Calculated properties

When SnSi₂O₆ [C222] is calculated with DFT (PBEsol), the density ρ is 3.073 g/cm3, the average nearest-neighbor distance is 1.654 Å, the lattice parameter a is 5.217 Å, the b-axis length is 9.554 Å, the lattice parameter c is 5.874 Å and the mean Sn-site bond distance (CN = 4) is 1.928 Å. We ran DFT (PBEsol) on cubic perovskite LaAlO₃ and found that its density ρ is 6.622 g/cm3, its average nearest-neighbor distance is 2.042 Å, its lattice parameter a is 3.771 Å and its mean Al-site bond distance (CN = 6) is 1.886 Å. Measurements on it find a = 3.78 Å (perovskite). Measurements on LaAlO3 (pseudocubic perovskite, R-3c) find a density of 6.51 g/cm³ (single crystal, 298 K). When monoclinic NaMnO₂ is calculated with DFT (PBE) (remark: not the ground state), the density ρ is 4.016 g/cm3, the average nearest-neighbor distance is 2.041 Å, the lattice parameter a is 5.890 Å, the b-axis length is 2.869 Å, the lattice parameter c is 5.928 Å and the β (conventional cell) is 114.8 degrees. In the lab, it shows a = 5.672, b = 2.856, c = 5.807 Å (powder X-ray diffraction, on the paper's own axes). In the lab, NaMnO2 (β, Pmmn) shows a density of 4.2 g/cm³. When AuInSn [I4mm] is calculated with PBE+D3(BJ), the density ρ is 10.58 g/cm3, the average nearest-neighbor distance is 2.993 Å, the lattice parameter a is 3.293 Å, the lattice parameter c is 12.46 Å and the mean Au-site bond distance (CN = 12) is 3.096 Å. When Mg4As2Te [P-6m2] is calculated with DFT (PBEsol), the density ρ is 3.027 g/cm3, the average nearest-neighbor distance is 2.584 Å, the lattice parameter a is 4.622 Å, the lattice parameter c is 11.11 Å and the mean Te-site bond distance (CN = 5) is 2.778 Å. When SnNiTe₂ [R-3m] is calculated with DFT (PBEsol), the density ρ is 7.740 g/cm3, the average nearest-neighbor distance is 2.752 Å, the lattice parameter a is 3.926 Å, the lattice parameter c is 20.86 Å and the mean Sn-site bond distance (CN = 6) is 3.119 Å. We ran DFT (LDA) on TaSi [Cmmm] and found that its density ρ is 11.42 g/cm3, its average nearest-neighbor distance is 2.566 Å, its lattice parameter a is 3.514 Å, its b-axis length is 4.624 Å, its lattice parameter c is 3.740 Å and its mean Ta-site bond distance (CN = 12) is 2.814 Å. We ran DFT (r2SCAN) on GeSi₂N₄ [P2₁/m] and found that its density ρ is 3.980 g/cm3, its average nearest-neighbor distance is 1.744 Å, its lattice parameter a is 7.726 Å, its b-axis length is 2.961 Å, its lattice parameter c is 7.762 Å and its β (conventional cell) is 119.7 degrees. We ran DFT (PBEsol) on cubic CsPbBr₃ [Pm-3m] (+1% uniaxial strain along [110]) and found that its density ρ is 4.722 g/cm3, its average nearest-neighbor distance is 3.179 Å, its smallest first-neighbour distance of bromine is 2.940 Å, its maximum distance from Br to its first-shell neighbors is 2.945 Å and its mean transverse normal strain is -0.391 %. Experiment gives unstrained CsPbBr3 (orthorhombic, Pnma) a density of 4.86 g/cm³. We ran DFT (PBEsol) on Ge₇SnS₄Se₄ [Cmmm] and found that its density ρ is 5.320 g/cm3, its average nearest-neighbor distance is 2.707 Å, its lattice parameter a is 7.808 Å, its b-axis length is 15.57 Å, its lattice parameter c is 5.499 Å and its mean Ge-site bond distance (CN = 6) is 2.746 Å. We ran DFT (r2SCAN) on Pb₂CrMoO₈ [I-4m2] (remark: doubtful) and found that its density ρ is 5.808 g/cm3, its average nearest-neighbor distance is 1.857 Å, its lattice parameter a is 7.653 Å, its lattice parameter c is 6.739 Å and its mean Pb-site bond distance (CN = 8) is 2.616 Å. When CuNi₂O₄ [Fd-3m] is calculated with DFT (PBEsol), the density ρ is 6.178 g/cm3, the average nearest-neighbor distance is 1.920 Å, the lattice parameter a is 8.076 Å and the mean Ni-site bond distance (CN = 6) is 1.918 Å.